{"formula": "PbPd₂Mn", "sg": "Fm3̄m", "case": "-1.2% biaxial strain in the (001) plane", "xc": "DFT (r2SCAN)", "remark": "without LO-TO splitting", "top optical phonon [cm⁻¹]": 155}
{"formula": "monoclinic Cu₂SiS₃", "sg": "Cc", "case": "-1.5% biaxial strain in the (001) plane", "experiment": "unstrained Cu2SiS3 (Cc): band gap = 2.56 eV (powder)", "xc": "hybrid DFT (HSE06)", "computed smallest direct gap [eV]": 2.427}
{"formula": "In6LuScO2", "sg": "Fm-3m", "xc": "MACE-MPA-0 (machine-learned potential)", "volume [Å³ per atom]": 13.7}
{"formula": "Sc₂LuS₄", "sg": "C2/m", "xc": "rev-vdW-DF2", "computed band gap [eV]": 0.00}
{"formula": "Zn₃CdS₃Se", "sg": "P3m1", "xc": "DFT (PBEsol)", "lowest optical phonon at the zone centre (negative if imaginary) [cm⁻¹]": 39.80, "mean electronic relative permittivity": 6.481, "mean lattice thermal conductivity at 300 K [W/(m K)]": 10.53, "lattice thermal conductivity across the c axis at 300 K [W/(m K)]": 11.55, "lattice thermal conductivity along the c axis at 300 K [W/(m K)]": 8.489, "mean lattice thermal conductivity at 300 K with a single isotope of each element [W/(m K)]": 10.99}
{"formula": "K2TaRuO6", "sg": "Fm-3m", "xc": "TM", "remark": "not the ground state", "spin polarisation near the Fermi level [%]": 39.09, "largest spin moment on one atom [μB]": 1.329}
{"formula": "Zn₆Cu", "sg": "Fm3̄m", "xc": "DFT (r2SCAN)", "volume [Å³ per atom]": 14.7}
{"formula": "Zn4InGaO7", "sg": "P63/mmc", "case": "-1.2% biaxial strain in the (0001) plane", "xc": "DFT (r2SCAN)", "remark": "without LO-TO splitting", "top optical phonon [cm⁻¹]": 644}
{"formula": "NaRb₂AsBr₂Cl₄", "sg": "I4/mmm", "xc": "DFT (LDA)", "remark": "doubtful", "hole mass (harmonic mean over directions) [m_e]": 2.514}
{"formula": "zinc-blende AlAs", "sg": "F-43m", "experiment": "volume = 22.67 Å³/atom (diffraction)", "xc": "PET-OMat-S+D3(BJ) (machine-learned potential)", "volume [Å³ per atom]": 22.8}
{"formula": "B2 AlPd", "sg": "Pm3̄m", "case": "-1.2% biaxial strain in the (001) plane", "xc": "PET-MAD-S 1.6 (machine-learned potential)", "volume [Å³ per atom]": 14.1}
{"formula": "LiAlS2", "sg": "P-4m2", "xc": "DFT (PBEsol)", "shear modulus (Hill average) [GPa]": 20.46, "Young's modulus (Hill average) [GPa]": 54.24, "elastic constant C11 [GPa]": 111.8, "elastic constant C12 [GPa]": 16.20, "elastic constant C13 [GPa]": 36.21}